Computed values

| Compound | Space group | Case | experiment | Functional | Remark | Highest Γ-point phonon frequency [cm-1] |
|---|---|---|---|---|---|---|
| B2 W0.5Mo0.5 | - | - | - | GGA-PBEsol | without LO-TO splitting | 189 |
| TiSi2C3 | I-4m2, #119 | -0.5% biaxial strain in the (001) plane | - | GGA-PBEsol | without LO-TO splitting | 830 |
| TlSe-type TlInTe2 | - | - | - | GGA-PBEsol | without LO-TO splitting | 183 |
| NiTe | P63/mmc, #194 | on the lattice of PdTe | - | DFT-LDA | without LO-TO splitting | 113 |
| 2H delafossite CuInO2 | - | - | CuInO2 (3-layer polytype, R-3m): highest zone-centre phonon = 678 cm⁻¹ (powder, Raman) | PET-OMAD-S (machine-learned potential) | without LO-TO splitting | 705 |
| SrSi2 | P-3m1 | - | - | GGA-PBEsol | without LO-TO splitting | 417 |
| GaAl2P2As | I-4m2 | - | - | DFT-LDA | without LO-TO splitting | 444 |
| ScGaPAs | R3m, #160 | - | - | PET-OMAD-S (machine-learned potential) | without LO-TO splitting | 336 |
| ZrTe | P-6m2, #187 | - | - | GGA-PBEsol | without LO-TO splitting | 211 |
| Al2PSb | R3m | - | - | PET-OMAD-S (machine-learned potential) | without LO-TO splitting | 417 |
| 3C-SiC | F-43m | at 15 GPa | SiC (3C (zinc blende), F-43m) at ambient pressure: highest zone-centre phonon = 797.5 cm⁻¹ (292 K, FTIR reflectance) | GGA-PBEsol | without LO-TO splitting | 844 |
| Sc2InN3 | I4/mmm, #139 | -0.75% biaxial strain in the (001) plane | - | GGA-PBEsol | without LO-TO splitting | 567 |
| WMoBSi | P3m1, #156 | - | - | PET-MAD-S 1.6 (machine-learned potential) | without LO-TO splitting | 684 |
| ordered Ta0.5Nb0.5Mo | Fm-3m, #225 | - | - | GGA-PBEsol | without LO-TO splitting | 249 |
| hexagonal WN | P-6m2, #187 | - | - | PET-OMAD-S (machine-learned potential) | without LO-TO splitting | 470 |
| Li5Zr2 | R-3m, #166 | - | - | PET-OMat-S (machine-learned potential) | without LO-TO splitting | 411 |
| GaBP2 | P-4m2, #115 | at 1.5 GPa | - | GGA-PBEsol | without LO-TO splitting | 683 |
| Ta3VC2 | P3m1, #156 | - | - | PET-OMat-S (machine-learned potential) | without LO-TO splitting | 644 |
| tetragonal BaO2 | - | +1.2% biaxial strain in the (001) plane | unstrained BaO2 (I4/mmm): highest zone-centre phonon = 843 cm⁻¹ (powder, Raman) | GGA-PBEsol | without LO-TO splitting | 922 |
| Hf2N2S | P-3m1, #164 | at 3 GPa | - | GGA-PBEsol | without LO-TO splitting | 640 |
| CaRu2As2 | I4/mmm | - | - | GGA-PBEsol | without LO-TO splitting | 284 |
| CaMg2As2 | P-3m1, #164 | - | - | GGA-PBEsol | without LO-TO splitting | 278 |
| AlB2-type MgB2 | P6/mmm | at 20 GPa | - | PET-OMat-S (machine-learned potential) | without LO-TO splitting | 747 |
| chalcopyrite Ga0.5Al0.5As | I-42d, #122 | - | - | GGA-PBEsol | without LO-TO splitting | 358 |